DFT results

| formula | symmetry | system | theory | remark | result | experiment |
|---|---|---|---|---|---|---|
| HfSnPt₂Se₈ | P2/m | under biaxial strain of +1.5% in the (001) plane | r2SCAN+rVV10 | - | longest distance from Sn to its first shell of neighbours 2.716 Å; strain normal to the (001) plane -1.781 % | - |
| cubic KNbO₃ | - | external pressure of 8 GPa | PET-MAD-S 1.6+D3(BJ) (machine-learned potential) | - | volume 12.2 Å³ per atom | KNbO3 (P4mm) at ambient pressure: volume 12.98 Å³/atom (diffraction) |
| MgCrRh2 | P4/mmm | - | PBEsol | - | lowest optical phonon at the zone centre (negative if imaginary) 142.6 cm⁻¹ | - |
| In₄SiS₄ | Cc | - | evGW0@r2SCAN | - | calculated band gap 0.93 eV | - |
| U₃O₈ | Cmmm | starting from the C222 structure | HSE06 | doubtful | calculated band gap 1.53 eV | U3O8 (Amm2): band gap 1.89 eV (film, UV-vis spectroscopy) |
| PbCdSe2 | P3m1 | at 8 GPa | TM | - | hole mass (harmonic mean over directions) 0.680 m_e | - |
| Pb2ZnSSe2 | I4mm | - | PET-OMAD-S (machine-learned potential) | - | energy of formation -0.45 eV per atom | - |
| WRhNi2 | I4/mmm | -1.5% biaxial strain in the (100) plane | AM05 | - | calculated band gap 0.00 eV | - |
| ordered Sn₀.₅Ge₀.₅Pb₂ | Cm | uniaxial strain ε = -3% along [010] | OFR2 | - | calculated band gap 0.00 eV | - |
| Pd₃AgCu₂Au₂ | R3m | - | r2SCAN | - | calculated band gap 0.00 eV | - |
| Ac2HfN2Se2 | I4/mmm | - | PBEsol | doubtful | mean electron mass 0.27 electron masses | - |
| C₄H₆N₂O₄ | P1̄ | external pressure of 3 GPa | PBE0 | - | calculated smallest direct gap 5.467 eV | - |